{"compound": "La4ScAg5", "space_group": "P4/mmm", "method": "r²SCAN", "interband ε2 (0.5 eV)": 55, "interband ε2 (0.75 eV)": 38, "interband ε2 (1 eV)": 27, "interband ε2 (1.25 eV)": 18, "interband ε2 (1.5 eV)": 14, "interband ε2 (2 eV)": 9.9}
{"compound": "YSc3", "space_group": "P-6m2", "method": "r²SCAN", "states at the Fermi level per eV per atom of its element (Y 4d)": 0.69, "states at the Fermi level per eV per atom of its element (Sc 3d)": 0.71}
{"compound": "LaFeN3", "space_group": "C2/m", "method": "r²SCAN", "mean Bader basin volume (La) [Å³]": 21.5, "mean Bader basin volume (Fe) [Å³]": 15.0, "mean Bader basin volume (N) [Å³]": 14.4}
{"compound": "BaSrAgGe3", "space_group": "Fmmm", "method": "r²SCAN", "electrons per atom (filled shells, Ba 5p)": 6.0, "band centre from the Fermi level (filled shells, Ba 5p) [eV]": -13.97, "electrons per atom (filled shells, Ag 4d)": 9.8, "band centre from the Fermi level (filled shells, Ag 4d) [eV]": -5.48, "electrons per atom (filled shells, Ge 4s)": 1.5, "band centre from the Fermi level (filled shells, Ge 4s) [eV]": -8.83}
{"compound": "Sc2AuAlC", "space_group": "P4/mmm", "method": "r²SCAN", "mean Bader basin volume (Sc) [Å³]": 10.6, "mean Bader basin volume (Au) [Å³]": 32.4, "mean Bader basin volume (Al) [Å³]": 8.9, "mean Bader basin volume (C) [Å³]": 18.1}
{"compound": "NiGe4", "space_group": "P4/mmm", "method": "r2SCAN+rVV10", "absorption of a small sphere in water (400 to 700 nm) [μm²/μm³]": 11, "absorption of a small sphere in water (700 to 1350 nm) [μm²/μm³]": 3.1}
{"compound": "Ti2RhAu", "space_group": "P4/mmm", "method": "r²SCAN", "mean Bader charge (Ti) [e]": 1.36, "mean Bader charge (Rh) [e]": -1.48, "mean Bader charge (Au) [e]": -1.23}
{"compound": "V2IrN", "space_group": "R3m", "method": "r²SCAN", "mean Bader basin volume (V) [Å³]": 8.6, "mean Bader basin volume (Ir) [Å³]": 18.5, "mean Bader basin volume (N) [Å³]": 9.1}
{"compound": "LaHO (lanthanum hydride oxide)", "space_group": "P4/nmm", "method": "r2SCAN+SOC", "valence spin splitting [meV]": 0.00, "valence spin splitting coefficient α [eV Å]": 0.00, "conduction spin splitting [meV]": 0.00, "conduction spin splitting coefficient α [eV Å]": 0.00}
{"compound": "Sr8AuBi5", "space_group": "I-4", "method": "r2SCAN+rVV10 shifted to the HSE06 gap", "refractive index at long wavelengths": 3.41, "electronic permittivity": 11.6, "refractive index at 589 nm": 3.34, "birefringence at long wavelengths": 0.135, "birefringence at 589 nm": 0.368, "onset of direct absorption at 1 per μm [eV]": 1.20}
{"compound": "Cs3RhF7", "space_group": "P4/mbm", "method": "HSE06", "calculated least direct gap [eV]": 2.14}
{"compound": "CaMgIn3", "space_group": "I-4m2", "method": "r²SCAN", "elastic constant (C11) [GPa]": 76.4, "elastic constant (C12) [GPa]": 26.8, "elastic constant (C13) [GPa]": 22.4, "elastic constant (C33) [GPa]": 102, "elastic constant (C44) [GPa]": 25.7, "elastic constant (C66) [GPa]": 18.2}
{"compound": "Y8NiTe4Se3", "space_group": "R-3m", "method": "r2SCAN+rVV10", "mean Bader charge (Y) [e]": 1.66, "mean Bader charge (Ni) [e]": -2.60, "mean Bader charge (Te) [e]": -1.45, "mean Bader charge (Se) [e]": -1.62}
{"compound": "AgCrF4", "space_group": "Cmmm", "method": "r2SCAN+U", "nearest neighbours (Cr–F) [Å]": 1.87, "nearest neighbours (Ag–F) [Å]": 2.38}
{"compound": "EuI2 (europous iodide)", "space_group": "Pnma", "method": "r2SCAN+rVV10", "net moment [μB per atom]": 2.3}
{"compound": "KAg2F3", "space_group": "Cmc2_1", "method": "HSE06", "calculated band gap [eV]": 2.5}
{"compound": "Li8Mn2Pa2O11", "space_group": "P1", "method": "r2SCAN+U", "shear modulus [GPa]": 39.9, "Young's modulus [GPa]": 101, "Poisson ratio": 0.27, "density [g/cm³]": 5.22, "hydrostatic bulk modulus [GPa]": 70.7, "universal anisotropy index": 1.0}
{"compound": "GdSb2O4Cl", "space_group": "P4/mmm", "method": "r2SCAN shifted to the HSE06 gap", "calculated onset above band gap [eV]": 0.86, "onset of direct absorption at 10 per μm [eV]": 3.91, "direct absorption at 589 nm [per μm]": 0.00, "efficiency of an ideal solar cell 0.5 μm thick by direct absorption [%]": 6.8}
{"compound": "PbInPuBr6", "space_group": "P-31c", "method": "r2SCAN+rVV10", "electron density of states mass [m_e]": 16, "effective density of conduction states at 300 K [per cm³]": 1.5e+21, "distance to the next conduction band of its spin [eV]": 0.00, "distance to the conduction bottom of the other spin [eV]": 1.64, "hole density of states mass [m_e]": 20, "effective density of valence states at 300 K [per cm³]": 2.2e+21}
{"compound": "K3Mo(PO4)2", "space_group": "P-3m1", "method": "r2SCAN+U", "energy of formation [eV per atom]": -2.5}
{"compound": "B1 lead monoselenide", "method": "r2SCAN+rVV10", "bulk over shear modulus": 1.78, "longitudinal sound speed [km/s]": 3.40, "transverse sound speed [km/s]": 1.93, "mean sound speed [km/s]": 2.14, "Debye temperature [K]": 208, "minimum lattice thermal conductivity [W/(m K)]": 0.43, "experiment": "longitudinal speed of sound = 3200 m/s (300 K, ultrasonic pulse-echo), transverse speed of sound = 1750 m/s, or 1.75 km/s (300 K, ultrasonic pulse-echo), mean speed of sound = 1.963 km/s, Debye temperature = 156 K (0 K)"}
{"compound": "Ni5Pt4Au", "space_group": "P4/mmm", "method": "r²SCAN", "volume [Å³ per atom]": 13}
{"compound": "RbAgCo2Cl6", "space_group": "C2/c", "method": "r2SCAN+U+rVV10", "largest spin moment within a sphere [μB]": 2.56, "best other order less best altermagnet [meV per magnetic atom]": -0.2}
{"compound": "Pb2CoPuO6", "space_group": "C2/m", "method": "r2SCAN+U shifted to the HSE06 gap", "refractive index at 589 nm (at 9° from a)": 2.83, "refractive index at 589 nm (along b)": 2.91, "refractive index at 589 nm (nearly perpendicular to the ab plane)": 2.97}